bct elemental tin (space group I4/mmm), [100] axis strained uniaxially by -1.2% by AM05 => DOS near EF (about ±0.2 eV) 0.538 states/eV per atom, mean Fermi velocity ⟨vF⟩ 15.16 10⁵ m/s, elastic strain energy 0.541 meV atom⁻¹, uniaxial stress (tension positive) -0.410 GPa
YCd4PO4 (space group P4/mmm) by PET-OMat-S (machine-learned potential) => VRH shear modulus G 32.50 GPa, Hill-averaged Young's modulus 86.58 GPa, C11 149.4 GPa, C12 84.25 GPa, C13 48.06 GPa, C33 125.9 GPa
K2Li8NbVO10 (space group P1) by LDA+U (remark: doubtful) => hole effective mass mh* harmonically averaged over directions 2.501 mₑ
Pb2TiMnO6 (space group P4/mmm) by DFT (PBEsol) (remark: doubtful: it includes the strain energy of another functional's geometry) => heat of formation -1.92 eV/atom
MgPb (space group P4/mmm), biaxially strained by +3.6% in the (001) plane by DFT-LDA (remark: doubtful) => min. optical phonon freq. at Γ (imag. as negative) 157.1 1/cm
TiSnS3Se, two-dimensional (2D) nanosheet, in-plane strain: +1%, biaxial by DFT (PBE) => calculated band-gap energy 0.00 eV
MoTe2 (molybdenum(IV) telluride), two-dimensional (2D) nanosheet, in-plane strain: +0.5%, biaxial by DFT (PBE) => hole effective mass mh* harmonically averaged over directions 0.649 mₑ, elastic strain energy 0.500 meV atom⁻¹, average in-plane stress σ2D (+ tensile, − compressive) 0.499 N/m
Li2TaNbO6 (space group R-3) by revTPSS (remark: doubtful: it includes the strain energy of another functional's geometry) => heat of formation -2.50 eV/atom
MnRhCd2 (space group Fm-3m) by r2SCAN meta-GGA => DOS near EF (about ±0.2 eV) 0.589 states/eV per atom, mean Fermi velocity ⟨vF⟩ 5.702 10⁵ m/s, spin polarization near the Fermi level -24.21 %, maximum spin magnetic moment on a single atom 4.112 μB
wurtzite GaN (space group P63mc), +0.8% biaxial strain in the (10-10) plane by DFT (PBE) => mean atomic volume 11.9 Å^3/atom; vs measured: unstrained GaN (P63mc): volume = 11.52 Å³/atom (diffraction)
Fe3CoB4 (space group C222_1) by DFT (PBEsol) => mean atomic volume 7.8 Å^3/atom
Ba2AlTaO6 (barium aluminum tantalate) (space group P4/mmm), biaxially strained by +1% in the (001) plane by DFT (PBEsol) (remark: doubtful) => hole effective mass mh* harmonically averaged over directions 1.329 mₑ
HfTa2WC4 (space group R3m), biaxially strained by -3% in the (0001) plane by r2SCAN meta-GGA => DOS near EF (about ±0.4 eV) 0.283 states/eV per atom, elastic strain energy 43.47 meV atom⁻¹, direction-averaged in-plane stress σip (positive for tension) -21.28 GPa
RuNi3 (space group Pmmn) by TPSS => DOS near EF (about ±0.2 eV) 1.733 states/eV per atom
EuPd2 (space group Fd-3m) by r²SCAN+rVV10 => mean atomic volume 19.2 Å^3/atom
BaSnO3 (barium metastannate) (space group Imma), [001] axis strained uniaxially by -1.6% by HSE06@PBE => calculated band-gap energy 2.65 eV; vs measured: unstrained BaSnO3 (perovskite, Pm-3m): band gap = 3.1 eV
In4AlP4As (space group Imm2) by DFT-LDA => electron effective mass 0.06 mₑ
Pt2Hg2O7 (space group Fd-3m) by AM05 (remark: doubtful) => DOS near EF (about ±0.4 eV) 0.504 states/eV per atom
Y2O3 (yttrium sesquioxide) (space group Pccn) by DFT (PBEsol) => ΔE relative to P42/mcm -166.7 meV atom⁻¹
Ge2SeTe (space group Cm) by HSE06@PBE => calculated band-gap energy 0.78 eV
Fe2MnNi3B6 (space group Amm2) by SevenNet-0 (machine-learned potential) => heat of formation -0.31 eV/atom
MnFeNi2 (space group I-4m2) by DFT (PBEsol) => DOS near EF (about ±0.2 eV) 0.783 states/eV per atom, mean Fermi velocity ⟨vF⟩ 2.847 10⁵ m/s, spin polarization near the Fermi level -28.09 %, maximum spin magnetic moment on a single atom 3.142 μB
InGaPAs (space group R3m), biaxially strained by +1.5% in the (0001) plane by DFT-LDA => min. optical phonon freq. at Γ (imag. as negative) 55.91 1/cm
tetragonal BiOI (space group P4/nmm) by PBE+D3(BJ) => calculated lowest direct bandgap 1.859 eV; vs measured: smallest direct gap = 1.94 eV (298 K, optical absorption)
In2PbHfO4 (space group P-3m1) by DFT (PBEsol) => mean atomic volume 20.4 Å^3/atom
Re2HfMoS4Se4, two-dimensional (2D) nanosheet by SCAN (remark: doubtful) => electron affinity 4.75 eV
ordered Ta0.5Nb0.5C (space group P-6m2) by LAK => DOS near EF (about ±0.2 eV) 0.334 states/eV per atom, mean Fermi velocity ⟨vF⟩ 4.698 10⁵ m/s
hexagonal zinc telluride (space group P6_3mc) by GW (G0W0@PBE) => calculated band-gap energy 1.97 eV; vs measured: ZnTe (P63mc): band gap = 2.3 eV (nanostructure, micro-photoluminescence of single nanowires at room temperature)
rock-salt AgCl (space group Fm-3m) by DFT-LDA (remark: without LO-TO splitting) => top zone-centre optical mode 131 1/cm; vs measured: highest zone-centre phonon = 105 cm⁻¹ (290 K, far-infrared reflection)
LaNi2P2 (space group I4/mmm) by DFT (PBE) => D_calc 6.810 g/cm^3, average distance from each atom to its closest neighbor 2.470 angstrom, cell length a 4.010 angstrom, c-axis lattice parameter 9.652 angstrom, average of the 5 shortest interatomic distances from the P site 2.354 angstrom; vs measured: a = 4.014, c = 9.647 Å (room-temperature powder XRD)
wurtzite ZnS (space group P63mc), +1% uniaxial strain along [0001], other dimensions held by DFT (PBE) => calculated lowest direct bandgap 2.005 eV; vs measured: unstrained ZnS (2H, P63mc): band gap = 3.91 eV (2 K, gap at Gamma)
BeZn2S2Se (space group P3m1) by DFT (PBEsol) => min. optical phonon freq. at Γ (imag. as negative) 57.16 1/cm, mean high-frequency relative permittivity 6.178, polarization-averaged long-wavelength refractive index 2.486, birefringence Δn (ne − no) 0.016